Calculated properties

When L10 FeNi (110) (P4/mmm, tetragonal) (d_slab = 5.3 Å) is calculated with PBE, the mean distance to the nearest neighbour is 2.481 Å, the distance between the film's outermost nuclei is 3.519 Å and the shortest distance between two atoms is 2.469 Å.

When a two-dimensional crystal of ordered Mo₀.₇₅W₀.₂₅Se₁.₅Te₀.₅ is calculated with HSE06@PBE (remark: doubtful), the ionization potential is 5.0 eV.

When the neutral phosphorus vacancy (next to 1 Ga and 3 In) in ordered In₀.₅Ga₀.₂₅Al₀.₂₅P (R3m, rhombohedral) (relative to the pure elements, supercell of 32 atoms) is calculated with PET-OMat-S (machine-learned potential), the formation energy is 2.0 eV.

We ran HSE06 on Nb₂O₁₀TaV (Cm, monoclinic) and found that its calculated band gap is 2.3 eV.

When AlB2-type VB2 (P6/mmm) is calculated with PBE, the density of states within about 0.2 eV of the Fermi level is 0.414 states/eV per atom and the mean Fermi velocity is 4.857 10⁵ m/s.

When a (11-20) film of NbSiC2 (about 8 Å thick, with W for the outermost Nb) is calculated with PBEsol, the mean distance to the nearest neighbour is 1.897 Å, the height between the outermost atoms is 6.564 Å and the distance from a replaced site to the nearest atom of the rest of the film is 1.946 Å.

We ran PBEsol on PtZn₂ (Fm-3m, cubic) and found that its density of states within about 0.4 eV of the Fermi level is 0.316 states/eV per atom.

We ran PBEsol on the (001) surface of W2MoSi6 (C222) (13.3 Å film) and found that its work function is 4.3 eV.

We ran PBEsol on IrPt (010) (Pmmn, orthorhombic) (d_slab = 5.8 Å) and found that its mean distance to the nearest neighbour is 2.660 Å, its distance between the film's outermost nuclei is 3.822 Å and its shortest distance between two atoms is 2.630 Å.

When Bi2S3 (orthorhombic, Pnma) is measured, the band gap is 1.3 eV. We ran r²SCAN+D3(BJ) on Bi₂S₃ (R-3m, rhombohedral) and found that its calculated band gap is 1.0 eV.

We ran HSE06 on the (001) surface of LiAlO2 (P41212) (11.0 Å film) and found that its ionization potential is 7.5 eV.

We ran PET-OMAD-S (machine-learned potential) on MgAl4 (P-1) (remark: doubtful) and found that its bulk modulus is 71 GPa.

When the (111) surface of fluorite-type PtAl2 (Fm-3m) (13.6 Å film) is calculated with r2SCAN (remark: doubtful: it includes the strain energy of another functional's geometry), the surface energy is 1.3 J/m².

We ran PW91 on a neutral arsenic-on-antimony antisite defect (next to 4 Ga) in AlAsGa₂Sb₂ (Imm2, orthorhombic) (relative to the pure elements, supercell of 30 atoms) (remark: doubtful: it includes the strain energy of another functional's geometry) and found that its formation energy is -0.6 eV.

We ran LDA on ordered Ge₀.₅Si₀.₅O₂ (010) (Cmmm, orthorhombic) (d_slab = 6.2 Å) and found that its calculated band gap is 2.2 eV.

We ran MACE-MPA-0+D3(BJ) (machine-learned potential) on ordered In₀.₅Al₀.₅N (Pmn2₁, orthorhombic) and found that its volume is 13 Å³ per atom.

When neutral interstitial tellurium in Se₃TaTeW (P3m1, trigonal) (supercell size: 24 atoms) is calculated with PBE+D3(BJ), the largest shift of a host atom is 2.950 Å.

We ran MACE-MPA-0+D3(BJ) (machine-learned potential) on a neutral magnesium-on-tin antisite defect (site 2 of 2) in MgO₄Sn₃ (I4mm, tetragonal) (relative to the pure elements, supercell of 32 atoms) and found that its formation energy is -1.8 eV.

When BrI₂Na₃ (P-6m2, hexagonal) is calculated with HSE06, the calculated smallest direct gap is 4.280 eV.

Experimentally, CuInSe2 (chalcopyrite, I-42d) has an electron affinity of 4.7 eV. We ran LDA on alpha-CuInSe₂ (110) (d_slab = 8.3 Å) and found that its electron affinity is 4.8 eV.

When cesium replacing barium (site 1 of 2) in BaNbO₃ (P6₃/mmc, hexagonal) (1/6 substitution) is calculated with AM05, the density of states within about 0.4 eV of the Fermi level is 0.249 states/eV per atom.

When AgAl₃ (010) (C2/m, monoclinic) (d_slab = 8.9 Å) is calculated with PBE, the surface energy is 0.8 J/m².

We ran PBEsol on La₂LuO₆Sc (Pm, monoclinic) (remark: doubtful: the cell and its end members may not have kept one structure) and found that its energy of mixing from LaLuO3 and LaScO3 in the P21/m structure is 24.09 meV/atom.

We ran PBE on Zr3TiN2 (Amm2) and found that its volume is 15 Å³ per atom.